- fergusonite YNbO4 in C2/c, La substitutional on Nb, 1 in 4: DD-r2SCANH (remark: doubtful) calculated widest gap near the Fermi level 3.269 eV; vs lab value: YNbO4 (C2/c): optical gap 4.4 eV (at an unstated temperature, from Tauc plots of transmittance, on a single crystal)
- BaPd2Sb2 in P4/nmm, Bi substitutional on Sb (4-fold site), 1 in 12: r2SCAN+SOC (remark: doubtful: it includes the strain energy of another functional's geometry) substitution energy 0.40 eV
- TiCu2Al in Fm-3m: WC density of states within about 0.4 eV of the Fermi level 0.475 states/eV per atom
- Y4Ge2N in I4/mmm, As substituting for Ge, 1 in 10: r²SCAN substitution energy -0.76 eV
- (110)-oriented B2PAs surface in I-42d, 8.2 Å film: HISS calculated smallest direct gap 2.003 eV
- Ge2Bi2Te5 in R3m, In substitutional on Ge (site 2 of 2), 1 in 8: rVV10 substitution energy -0.12 eV
- (010)-oriented CaMgNi2In4 surface in Amm2, 4.2 Å film: PET-OMat-S (machine-learned potential) surface energy 0.77 J/m2
- ScHf3Ir12 in P4/mmm: r²SCAN density of states within about 0.4 eV of the Fermi level 0.793 states/eV per atom
- monoclinic HfO2 in P21/c, Rh substitutional on Hf, 1 in 8: PBEsol net spin moment of the cell 1 μB, largest spin moment on one atom 0.452 μB
- SrCuBi in R3m, (11-20) surface, 9.1 Å film: SOGGA (remark: doubtful: the gap is so narrow that the bands may be crossed or inverted) calculated smallest direct gap 0.180 eV
- Cu4TiTe4 in I-42m: r²SCAN energy of formation -0.36 eV/atom
- (10-10)-oriented BaRh2Sn surface in P63/mmc, 11.8 Å film: BLYP (remark: doubtful: it includes the strain energy of another functional's geometry) surface energy 1.03 J/m2